{"formula": "F5GeK2NaO", "sg": "I4mm", "xc": "hybrid DFT (HSE06)", "cell length a [Å]": 5.825, "c lattice constant [Å]": 8.426, "ρ [g/cm3]": 3.309, "⟨dNN⟩ [Å]": 2.079, "shortest bond length from K to its first coordination sphere [Å]": 2.895, "distance from K to its farthest first-shell neighbor [Å]": 3.010}
{"formula": "Ba4O3", "sg": "R-3m", "case": "under 4 GPa pressure", "xc": "DFT (r2SCAN)", "cell length a [Å]": 3.847, "c lattice constant [Å]": 39.62, "ρ [g/cm3]": 5.859, "⟨dNN⟩ [Å]": 2.637, "shortest bond length from Ba to its first coordination sphere [Å]": 2.588, "distance from Ba to its farthest first-shell neighbor [Å]": 2.817}
{"formula": "HfPt2Se6", "sg": "C2/m", "xc": "r2SCAN+rVV10", "cell length a [Å]": 12.36, "b [Å]": 3.718, "c lattice constant [Å]": 10.34, "ρ [g/cm3]": 8.184, "⟨dNN⟩ [Å]": 2.535, "β (conventional cell) [°]": 117.1}
{"formula": "MnCu5P", "sg": "P4/mmm", "xc": "DFT-PBEsol", "cell length a [Å]": 3.769, "c lattice constant [Å]": 6.236, "ρ [g/cm3]": 7.568, "⟨dNN⟩ [Å]": 2.395}
{"formula": "Pt3SSe5", "sg": "P31m", "xc": "r2SCAN+D3(BJ)", "cell length a [Å]": 6.405, "c lattice constant [Å]": 5.225, "ρ [g/cm3]": 9.053, "⟨dNN⟩ [Å]": 2.466, "shortest bond length from S to its first coordination sphere [Å]": 2.413, "distance from S to its farthest first-shell neighbor [Å]": 2.413}
{"formula": "MnPdO4", "sg": "P21/c", "xc": "DFT (r2SCAN)", "cell length a [Å]": 5.439, "b [Å]": 4.365, "c lattice constant [Å]": 5.419, "ρ [g/cm3]": 6.338, "⟨dNN⟩ [Å]": 1.891, "β (conventional cell) [°]": 113.4}
{"formula": "CuLu3O6", "sg": "P-1", "case": "uniaxial strain ε = -3% along [010]", "xc": "DFT (r2SCAN)", "cell length a [Å]": 3.502, "b [Å]": 5.171, "c lattice constant [Å]": 6.859, "ρ [g/cm3]": 9.359, "⟨dNN⟩ [Å]": 2.001, "shortest bond length from Cu to its first coordination sphere [Å]": 1.837}
{"formula": "Ni5Pr", "sg": "P6/mmm", "case": "+0.8% isotropic strain within the (0001) plane", "experimental value": "unstrained Ni5Pr (CaCu5 type, P6/mmm): density 8.55 g/cm³ (X-ray density from lattice constants); unstrained Ni5Pr (D2d, P6/mmm): a = 4.968, c = 3.973 Å", "xc": "DFT-PBEsol", "cell length a [Å]": 4.825, "c lattice constant [Å]": 3.905, "ρ [g/cm3]": 9.160, "⟨dNN⟩ [Å]": 2.463, "shortest bond length from Pr to its first coordination sphere [Å]": 2.786, "distance from Pr to its farthest first-shell neighbor [Å]": 3.104}
{"formula": "scheelite-type barium tungstate", "case": "I41/a symmetry prior to optimization", "experimental value": "a = 5.613, c = 12.72 Å (tetragonal), density 6.35 g/cm³ (tetragonal)", "xc": "DFT (r2SCAN)", "cell length a [Å]": 5.653, "c lattice constant [Å]": 12.66, "ρ [g/cm3]": 6.322, "⟨dNN⟩ [Å]": 1.952, "minimum pair distance r_min around W sites [Å]": 1.794}
{"formula": "C7H8Cl2O4", "sg": "C2", "case": "under 2 GPa pressure", "experimental value": "C7H8Cl2O4 (C2): a = 14.253, b = 8.979, c = 9.711 Å (single crystal, 100 K, single-crystal X-ray diffraction, on the paper's own axes)", "xc": "HSE06+D3", "cell length a [Å]": 13.77, "b [Å]": 8.611, "c lattice constant [Å]": 9.396, "ρ [g/cm3]": 1.792, "⟨dNN⟩ [Å]": 1.215, "shortest bond length from Cl to its first coordination sphere [Å]": 1.741}
{"formula": "Al5IrNi3Pt", "sg": "P4mm", "case": "-1.2% isotropic strain within the (001) plane", "xc": "DFT (r2SCAN)", "cell length a [Å]": 2.877, "c lattice constant [Å]": 15.17, "ρ [g/cm3]": 9.238, "⟨dNN⟩ [Å]": 2.519, "shortest bond length from Al to its first coordination sphere [Å]": 2.477, "distance from Al to its farthest first-shell neighbor [Å]": 3.447}
{"formula": "FeSeO", "sg": "P21/c", "xc": "hybrid DFT (HSE06)", "cell length a [Å]": 5.333, "b [Å]": 5.237, "c lattice constant [Å]": 5.349, "ρ [g/cm3]": 6.897, "⟨dNN⟩ [Å]": 1.908, "β (conventional cell) [°]": 103.5}
{"formula": "CoGa4Mn3", "sg": "P4/mmm", "case": "+1% isotropic strain within the (110) plane", "xc": "DFT-PBEsol", "cell length a [Å]": 2.723, "c lattice constant [Å]": 13.75, "ρ [g/cm3]": 8.189, "⟨dNN⟩ [Å]": 2.549, "shortest bond length from Ga to its first coordination sphere [Å]": 2.461, "distance from Ga to its farthest first-shell neighbor [Å]": 2.723}
{"formula": "GeSeU", "sg": "I4/mmm", "case": "uniaxial strain ε = +1% along [001]", "experimental value": "unstrained GeSeU (UGeTe type, I4/mmm): a = 3.933, c = 16.966 Å (X-ray powder diffraction); unstrained GeSeU (phase not stated): density 9.86 g/cm³ (tetragonal, calculated from lattice parameters)", "xc": "DFT-PBEsol", "cell length a [Å]": 3.900, "c lattice constant [Å]": 16.21, "ρ [g/cm3]": 10.50, "⟨dNN⟩ [Å]": 2.818, "shortest bond length from Se to its first coordination sphere [Å]": 2.848, "distance from Se to its farthest first-shell neighbor [Å]": 2.932}
{"formula": "Cl6CoNi", "sg": "P-31m", "xc": "rev-vdW-DF2", "cell length a [Å]": 5.884, "c lattice constant [Å]": 5.641, "ρ [g/cm3]": 3.243, "⟨dNN⟩ [Å]": 2.244}
{"formula": "AlGa2Sb3", "sg": "F222", "xc": "DFT-PBEsol", "cell length a [Å]": 3.081, "b [Å]": 7.700, "c lattice constant [Å]": 23.14, "ρ [g/cm3]": 6.433, "⟨dNN⟩ [Å]": 2.816}